DFT results

Bi3AlInCu3 (P1) | r2SCAN+rVV10 | density ρ 8.86 g/cm³ | energy relative to competing phases 36 meV atom⁻¹ | E_coh 3.38 eV per atom | density of states at the Fermi level 0.30 per eV per atom
VLi2N2 (P4_2/nmc) | DFT-r2SCAN | density ρ 3.21 g/cm³ | energy relative to competing phases 189 meV atom⁻¹ | E_coh 4.36 eV per atom | density of states at the Fermi level 0.20 per eV per atom
NdCoO3 (R-3c), no spin | r2SCAN+U | volume 10.7 Å^3/atom [experiment: NdCoO3 (Pm-3m): volume = 10.72 Å³/atom (diffraction)]
Sc4CS3 (C2/m) | DFT-r2SCAN | ΔEf -1.88 eV per atom